DFT results

r2SCAN+D4 run on zhangpeishanite (barium fluorochloride) finished: bulk modulus B = 48 GPa [measured: bulk modulus = 45 GPa (powder, high-pressure X-ray diffraction)]
BLYP run on NaBa4Sb3O12 [Im-3m] finished: a-axis lattice constant = 8.506 Å [measured: a = 8.221 Å (cubic)]
HSE06 with spin-orbit coupling run on cubic boron phosphide, on the r2SCAN structure finished: calculated band gap = 1.94 eV [measured: band gap = 2.0 eV (300 K)]
optB86b-vdW run on skutterudite rhodium triantimonide finished: polycrystalline shear modulus G = 53.4 GPa, effective isotropic Young modulus Y = 135 GPa, orientation-averaged Poisson's ratio = 0.259, c11 = 181 GPa, c12 = 49.0 GPa, c13 = 49.0 GPa
r2SCAN+D3 run on CeB6 (cerium hexaboride) [Pm-3m] (remark: in its own antiferromagnetic order) finished: magnetization M = 0.00 Bohr magnetons per atom
HSE06+D3 run on Co2FeGa [Fm-3m] finished: cell volume per atom = 11.3 A^3/atom [measured: volume = 11.80 Å³/atom (diffraction)]
r2SCAN run on CaTa4O11 [P6322] finished: enthalpy of formation = -3.22 eV atom⁻¹
revPBE+D3 run on NaGe3P3 [Pmc21] finished: cell volume per atom = 21.1 A^3/atom [measured: volume = 22.51 Å³/atom (93 K, diffraction)]
r2SCAN0 run on Ba3InS4Cl [I4/mcm] finished: calculated Eg^dir = 5.01 eV
HSEsol run on hydroxyl topaz (Al2SiO4(OH)2) [Pnma] finished: enthalpy of formation = -2.60 eV atom⁻¹
AM05 run on B2 PdAl [Pm-3m] finished: cell volume per atom = 14.1 A^3/atom
rev-vdW-DF2 run on 1T-vanadium diselenide [P-3m1] finished: cell volume per atom = 19.7 A^3/atom
r2SCAN run on FeSi-type rhenium monosilicide finished: cell volume per atom = 13.5 A^3/atom [measured: volume = 13.61 Å³/atom (diffraction)]
r2SCAN+rVV10 run on SbO2 [Pna21] finished: cell volume per atom = 12.8 A^3/atom [measured: volume = 12.81 Å³/atom (diffraction)]
PBEsol run on zinc-blende ZnSe finished: c33 = 88.9 GPa, c44 = 39.7 GPa, c66 = 39.7 GPa [measured: C44 = 44.1 GPa (cubic ZnS structure)]
PBE+D3 run on olivine-type Mg2GeSe4 finished: enthalpy of formation = -0.85 eV atom⁻¹